Simulation summary

## ZnTe (zinc telluride) (#186)
Stillinger-Weber (force field) results
atomic volume: 28.4 Å3/atom
expt.: ZnTe (F-43m): volume 28.22 Å³/atom (diffraction)

## WNbS₄ (#187)
r2SCAN+D3(BJ) results
atomic volume: 18.7 Å3/atom

## GaN (gallium nitride) (#166)
MACE-MPA-0 (machine-learned potential) results
atomic volume: 12.5 Å3/atom
expt.: GaN (P63mc): volume 11.52 Å³/atom (diffraction)

## TaV₂MoCN₃ (#156), +2.4% biaxial strain in the (0001) plane
MACE-MPA-0 (machine-learned potential) results
atomic volume: 10.1 Å3/atom

## Zr₅C₂As₃ (#166)
DFT-PBEsol results
atomic volume: 16.7 Å3/atom

## WTiS₃Te (#156)
PBE+D3(BJ) results
atomic volume: 19.5 Å3/atom

## CoCu (R-3m)
SevenNet-0 (machine-learned potential) results
atomic volume: 11.4 Å3/atom

## hexagonal niobium diboride
DFT-r2SCAN results
atomic volume: 9.2 Å3/atom

## delta-Pd₂Al₃
MACE-MPA-0 (machine-learned potential) results
atomic volume: 16.2 Å3/atom

## Zr₃NbMo₂N₆ (#8), -1% biaxial strain in the (010) plane
DFT-r2SCAN results
atomic volume: 11.3 Å3/atom

## Ca₃FeF₈ (#63)
PBE+U results
atomic volume: 15.3 Å3/atom

## ordered Mg₀.₅Hg₀.₅Te (#227)
PET-MAD-S 1.6 (machine-learned potential) results
atomic volume: 27.8 Å3/atom